DFT results

| compound | symmetry | functional | remark | result | lab value |
|---|---|---|---|---|---|
| Sc₄FeOsTl₂ | P4/mmm | r²SCAN | - | highest magnetic moment on any atom 2.37 μB; μ0M 0.08 T; abs(P(EF)) 14 %; FM stabilisation energy against the most favourable competing order 13 meV per magnetic atom | - |
| Na₂NiScO₄ | P1̄ | r2SCAN+U | - | highest magnetic moment on any atom 1.06 μB; μ0M 0.00 T; FM stabilisation energy against the most favourable competing order -4 meV per magnetic atom | - |
| cubic perovskite SrFeO₃ | Pm3̄m | GGA-PBE | - | highest magnetic moment on any atom 2.66 μB; μ0M 0.71 T; abs(P(EF)) 27 %; FM stabilisation energy against the most favourable competing order 40 meV per magnetic atom | ordered moment 2.96 μB (for Fe, at 2 K, by neutron diffraction, on a single crystal), saturation moment per atom 0.7 μB (in a saturating field, 4 K, pulsed-field magnetization along [111]) |
| sarcopside Fe3(PO4)2 | P21/c | r2SCAN+U | the magnetic order is undecided | highest magnetic moment on any atom 3.49 μB; μ0M 0.31 T; FM stabilisation energy against the most favourable competing order -9 meV per magnetic atom | - |
| Li₄Cr₃F₁₂ | Pnnn | r2SCAN+U | the magnetic order is undecided | highest magnetic moment on any atom 3.11 μB; μ0M 0.57 T; FM stabilisation energy against the most favourable competing order 0.0 meV per magnetic atom | - |
| FeVO₂(OH)₂ | Fdd2 | r2SCAN+U | - | highest magnetic moment on any atom 3.95 μB; μ0M 0.00 T; FM stabilisation energy against the most favourable competing order -87 meV per magnetic atom | - |
| K3Cu3MnF12 | C2/c | r²SCAN | - | highest magnetic moment on any atom 3.24 μB; μ0M 0.00 T; FM stabilisation energy against the most favourable competing order -33 meV per magnetic atom | - |
| KCrS2 | R-3m | GGA-PBE | - | highest magnetic moment on any atom 2.77 μB; μ0M 0.42 T; FM stabilisation energy against the most favourable competing order 0.0 meV per magnetic atom | ordered moment 3.04 μB (for Cr, by neutron scattering) |
| BiFeO₄ | I4₁md | r2SCAN+U | - | highest magnetic moment on any atom 3.99 μB; μ0M 0.00 T; FM stabilisation energy against the most favourable competing order -104 meV per magnetic atom | - |
| ReCl₄ | P2₁2₁2 | r2SCAN+rVV10 | - | highest magnetic moment on any atom 1.59 μB; μ0M 0.00 T; FM stabilisation energy against the most favourable competing order -50 meV per magnetic atom | - |
| KCo₂(PO₄)₂ | R3̄ | r²SCAN | - | highest magnetic moment on any atom 2.78 μB; μ0M 0.00 T; FM stabilisation energy against the most favourable competing order -6 meV per magnetic atom | - |
| Na3Fe2O5 | P1 | r2SCAN+U | - | highest magnetic moment on any atom 3.89 μB; μ0M 0.00 T; FM stabilisation energy against the most favourable competing order -34 meV per magnetic atom | - |
| Mn2FeO2(AsO4) | P-1 | r2SCAN+U | - | highest magnetic moment on any atom 4.12 μB; μ0M 0.49 T; FM stabilisation energy against the most favourable competing order -131 meV per magnetic atom | - |
| Nb₃C₁₄Te₆ | P3 | r2SCAN+rVV10 | the magnetic order is undecided | highest magnetic moment on any atom 0.34 μB; μ0M 0.04 T; abs(P(EF)) 18 % | - |
| Cr₃O₈ | P3̄ | r2SCAN+U | the magnetic order is undecided | highest magnetic moment on any atom 1.68 μB; μ0M 0.15 T; FM stabilisation energy against the most favourable competing order 0.0 meV per magnetic atom | - |
| Li2FeAlO4 | C2221 | r2SCAN+U | - | highest magnetic moment on any atom 3.80 μB; μ0M 0.00 T; FM stabilisation energy against the most favourable competing order -5 meV per magnetic atom | - |
| MoRuB | P6̄2m | r²SCAN | - | highest magnetic moment on any atom 0.20 μB; μ0M 0.13 T; abs(P(EF)) 5 %; FM stabilisation energy against the most favourable competing order 1 meV per magnetic atom | - |
| EuMgPd | Pnma | r²SCAN | - | highest magnetic moment on any atom 6.82 μB; μ0M 1.18 T; abs(P(EF)) 42 %; FM stabilisation energy against the most favourable competing order 2 meV per magnetic atom | - |
| Y₃Sn | Pm3̄m | r²SCAN | - | highest magnetic moment on any atom 0.54 μB; μ0M 0.25 T; abs(P(EF)) 40 %; FM stabilisation energy against the most favourable competing order 28.9 meV per magnetic atom | - |
| EuCdBi2 | I4/mmm | r²SCAN | - | highest magnetic moment on any atom 6.91 μB; μ0M 0.00 T; abs(P(EF)) 0.0 %; FM stabilisation energy against the most favourable competing order -10 meV per magnetic atom | - |
| BaDyFe₄O₇ | C2 | r2SCAN+U | 4f moments left out | highest magnetic moment on any atom 3.54 μB; μ0M 0.00 T; FM stabilisation energy against the most favourable competing order -47 meV per magnetic atom | - |
| FeTe | I4̄m2 | r2SCAN+rVV10 | - | highest magnetic moment on any atom 3.24 μB; μ0M 0.00 T | FeTe (P4/nmm): ordered moment 2 μB (for Fe, approximate, slightly off-stoichiometric) |
| Ti₃VO₈ | Cmmm | r²SCAN | - | highest magnetic moment on any atom 0.78 μB; μ0M 0.00 T; FM stabilisation energy against the most favourable competing order -6 meV per magnetic atom | - |
| Ba₂FeRuO₆ | I4/mmm | r2SCAN+U | - | highest magnetic moment on any atom 3.88 μB; μ0M 0.00 T | - |